Simulation summary

According to PET-OMat-S (machine-learned potential), Pd8Ge3Si5 [Cm] has an average volume per atom of 16 Å³/atom. According to DFT-PBE, L12 Pt3Fe [Pm-3m] (remark: not the ground state) has an average volume per atom of 15 Å³/atom. In the lab, Pt3Fe (Pm-3m) shows a volume of 14.42 Å³/atom (diffraction). According to DFT-PBE, D019 Mn3Ga (constrained to the Mn3Sn lattice) has a max. atomic spin moment ms of 2.867 μB. As measured, unstrained Mn3Ga (D0_19, P63/mmc) has an ordered moment of 2.4 μB (for Mn). At the DFT-PBEsol level, TaVSe5 [I4mm] (at p = 4 GPa) shows a density of states within about 0.2 eV of the Fermi energy of 0.610 states/eV per atom. According to DFT-PBEsol, ordered PbGe1.5Si3.5 [Cm] has an average volume per atom of 23 Å³/atom. According to SevenNet-0 (machine-learned potential), TiNbCu4 [F-43m] (+2% biaxial strain in the (001) plane) has an average volume per atom of 14 Å³/atom. At the revPBE level, GaAl6P7 [R3m] shows an average volume per atom of 21 Å³/atom. According to SevenNet-0 (machine-learned potential), Tl4AsF [R-3m] has an elastic stiffness c11 of 26.88 GPa, an elastic stiffness c12 of 19.51 GPa, an elastic stiffness c13 of 12.88 GPa, an elastic stiffness c33 of 24.44 GPa and an elastic stiffness c44 of 0.95 GPa. According to optB88-vdW, CdCl2-type CdBr2 has an isotropic shear modulus μ (Hill approximation) of 9.84 GPa, a Young's modulus (Voigt–Reuss–Hill average) of 25.66 GPa, an elastic stiffness c11 of 48.60 GPa, an elastic stiffness c12 of 19.12 GPa and an elastic stiffness c13 of 11.47 GPa. At the MACE-MPA-0 (machine-learned potential) level, hexagonal close-packed Cd (+2% biaxial strain in (0001), no Poisson relaxation) shows an energy relative to the unstrained structure of 5.871 meV/atom and an average in-plane stress (σxx + σyy)/2 (tensile > 0) of 1.876 GPa. According to DFT-PBE, EuSrSeTe [R3m] (-4.5% strain along [0001], no Poisson relaxation) has a mean NN distance of 3.116 Å, a distance from strontium to the closest atom in its first coordination shell of 3.125 Å and a d_max from Sr to its first coordination shell of 3.256 Å. According to DFT-PBE, marcasite-type OsAs2 has an average volume per atom of 17 Å³/atom. When it is measured, the volume is 16.66 Å³/atom (298 K, diffraction). At the vdW-DF-cx level, CaSc2ZrO6 [R32] shows a harmonic mean of the directional hole effective masses of 0.814 m_0. According to DFT-PBE, GaAl6PAs6 [Imm2] has a harmonic mean of the directional hole effective masses of 0.251 m_0. At the DFT-r2SCAN level, Hf3ZrTi2N6 [P-1] shows an average volume per atom of 11 Å³/atom. At the AM05 level, Ga2AlPAs2 [P3m1] (+1.5% biaxial strain in (11-20), no Poisson relaxation) shows a harmonic mean of the directional hole effective masses of 0.130 m_0. At the PET-OMAD-S (machine-learned potential) level, ordered Hf1.5Ti1.5C2 [P3m1] (at p = 16 GPa) shows an average volume per atom of 12 Å³/atom. At the revPBE level, AgAu2Sn [F-43m] (remark: doubtful) shows a density of states within about 0.2 eV of the Fermi energy of 0.265 states/eV per atom. At the rigid-ion Morse (force field) level, Mn2TiSnO6 [R3] (remark: without LO-TO splitting) shows a highest Γ-point phonon frequency of 817 cm⁻¹. According to DFT (LDA), MoAs [I41md] (constrained to the NbAs lattice) has an elastic stiffness c13 of 102.0 GPa, an elastic stiffness c33 of 207.3 GPa and an elastic stiffness c44 of 79.22 GPa. According to PBE0, AlCl3 [C2/m] (uniaxially strained by -0.5% along [010]) has a computed minimum direct band gap of 7.431 eV. According to PET-OMat-S (machine-learned potential), In2NAs [R3m] (-3% biaxial strain parallel to (0001)) (remark: without LO-TO splitting) has a highest Γ-point phonon frequency of 452 cm⁻¹. At the SevenNet-l3i5 (machine-learned potential) level, SnSrTi2O6 [Amm2] shows an average volume per atom of 13 Å³/atom. According to DFT-PBE, MnFeB8 [P2/m] (uniaxially strained by -3% along [001]) has a magnetization M of 0.0 μB/atom.